Computed values

GeO<sub>4</sub>Ti (001) (I4<sub>1</sub>/a), thickness t = 5.1 Å by DFT-LDA => calculated smallest direct gap 2.780 eV
HgMgS<sub>4</sub>Zn<sub>2</sub> (11-20) (P3m1), thickness t = 3.9 Å by DFT (PBEsol) => calculated smallest direct gap 2.447 eV
cristobalite-type aluminum phosphate (100) (I-4), thickness t = 7.6 Å by DFT (PBE) => calculated smallest direct gap 3.677 eV
TiSiC2 (P3m1) by DFT-LDA => calculated smallest direct gap 0.985 eV
Pb<sub>2</sub>SSe (R-3m) by HSE06@PBE => calculated smallest direct gap 0.575 eV [experiment: PbS0.5Se0.5 (alloy, Fm-3m): band gap = 0.33 eV (300 K)]
layered hexagonal aluminum nitride (10-10) (P6<sub>3</sub>/mmc), thickness t = 11.4 Å by PBE0@PBE => calculated smallest direct gap 3.768 eV [experiment: AlN (F-43m): smallest direct gap = 5.93 eV (film, spectroscopic ellipsometry)]
tetradymite-type Sb2SeTe2 (R-3m), sheet, 3 layers by PBE+D3(BJ) => calculated smallest direct gap 0.257 eV [experiment: bulk Sb2SeTe2 (R-3m): band gap = 0.34 eV (296 K, optical transmission)]
CdGeAs2, (110) film, about 8 Å thick (on the ordered crystal's own axes), with Bi for the outermost As by DFT (r2SCAN) => calculated smallest direct gap 0.841 eV
AlB<sub>2</sub>N<sub>3</sub> (Imm2) by DFT (PBE) => calculated smallest direct gap 3.258 eV
ferruccite (NaBF4) (Cmcm) by PBE+D3 => calculated smallest direct gap 8.563 eV
S<sub>4</sub>SnTi (110) (Imma), thickness t = 7.5 Å by revTPSS => calculated smallest direct gap 0.716 eV
MgSe<sub>2</sub>Zn (P3m1) by PBE0@PBE => calculated smallest direct gap 3.200 eV
GaN<sub>2</sub>Sc (R-3m) by HSE03 => calculated smallest direct gap 3.780 eV
alpha-gallium oxide (0001), thickness t = 13.4 Å by DFT (PBE) => calculated smallest direct gap 2.806 eV [experiment: bulk Ga2O3 (corundum, R-3c): smallest direct gap = 5.32 eV]
Sb2Se2Te (R3m), sheet, 2 layers by HSE06@PBE => calculated smallest direct gap 0.628 eV
A-type Lu2O3 (P-3m1) by HSEsol => calculated smallest direct gap 5.500 eV [experiment: Lu2O3 (cubic, Ia-3): band gap = 5.8 eV]